* LaPt4B4 in P4_2/n: DFT (PBE) formation energy from the elements -0.5 eV atom⁻¹
* Pb2OI2 in P21/m: HSE06 hybrid DFT calculated minimum vertical gap between the valence and conduction bands 1.68 eV
* LiTcO4 in Cmcm: DFT (PBE) volumetric mass density 3.25 g cm⁻³, decomposition energy (negative if stable) 34 meV atom⁻¹, E_coh 5.21 eV atom⁻¹
* As in P-3m1: r2SCAN+rVV10 volumetric mass density 6.23 g cm⁻³, decomposition energy (negative if stable) 224 meV atom⁻¹, E_coh 2.84 eV atom⁻¹, electronic density of states at the Fermi level N(EF) 0.44 per eV per atom [observed: As (R-3m): cohesive energy 302.5 kJ/mol; As (grey, rhombohedral, R-3m): density 5700 kg/m³]
* wurtz-stannite Cu2MgSiS4: DFT (PBE) volume 19 A^3/atom [observed: volume 18.83 Å³/atom (293 K, diffraction)]
* ScVN2 in P6_3/mmc: r2SCAN meta-GGA volumetric mass density 5.31 g cm⁻³, decomposition energy (negative if stable) 70 meV atom⁻¹, E_coh 6.27 eV atom⁻¹
* La2Al2I in P6_3/mmc: DFT (PBE) volume 30 A^3/atom [observed: volume 29.14 Å³/atom (diffraction)]
* K2NiAs2 in Cmcm: HSE06 with spin-orbit coupling calculated band gap 1.4 eV
* SmSbTe in P4/nmm: r2SCAN meta-GGA volume 29 A^3/atom
* ScZr3Ni12 in P-6m2: r2SCAN meta-GGA volumetric mass density 8.37 g cm⁻³, decomposition energy (negative if stable) -7 meV atom⁻¹, E_coh 5.25 eV atom⁻¹, electronic density of states at the Fermi level N(EF) 0.33 per eV per atom
* LiLuO2 in R-3m: HSE06 hybrid DFT calculated minimum vertical gap between the valence and conduction bands 6.31 eV, volumetric mass density 7.66 g cm⁻³, decomposition energy (negative if stable) 89 meV atom⁻¹
* NaSr2BrO6 in C2/m: r2SCAN meta-GGA magnetic moment 0.0 μB/atom
* CaAlBO4 in P1: r2SCAN meta-GGA volume 11 A^3/atom [observed: CaAlBO4 (Ccc2): volume 12.89 Å³/atom (diffraction)]
* BaEuGd2O5 in Cmcm: DFT (PBE) volumetric mass density 7.53 g cm⁻³, decomposition energy (negative if stable) 33 meV atom⁻¹, E_coh 6.06 eV atom⁻¹, electronic density of states at the Fermi level N(EF) 0.30 per eV per atom
* Li2Mg5Ge3 in P3m1: r2SCAN meta-GGA magnetic moment 0.0 μB/atom
* TbCr2B6 in Immm: DFT (PBE) modulus of rigidity (G) 177.7 GPa, Young's modulus E 426 GPa
* Rb2Ti3F14 in P-6: r2SCAN+U volume 17 A^3/atom
* hexagonal Dy(OH)3: r2SCAN meta-GGA volumetric mass density 5.93 g cm⁻³, decomposition energy (negative if stable) -18 meV atom⁻¹ [observed: density 5780 kg/m³ (hexagonal)]
* MnRhPt2 in P4/mmm: r2SCAN+rVV10 volumetric mass density 15.83 g cm⁻³, decomposition energy (negative if stable) 9 meV atom⁻¹, E_coh 5.82 eV atom⁻¹, electronic density of states at the Fermi level N(EF) 0.75 per eV per atom
* Th2IrPt3Ge4 in P4mm: r2SCAN meta-GGA formation energy from the elements -1.0 eV atom⁻¹
* LiCl in Pa-3: r2SCAN0 formation energy from the elements -2.0 eV atom⁻¹ [observed: LiCl (Fm-3m): formation enthalpy -408.7 kJ/mol (298.15 K)]
* MoCrReB6 in P3m1: r2SCAN meta-GGA magnetic moment 0.0 μB/atom
* Ra4CuO5 in I4/m: r2SCAN+rVV10 formation energy from the elements -2.0 eV atom⁻¹
* YAu2Ga2 in I4/mmm: r2SCAN meta-GGA volume 20 A^3/atom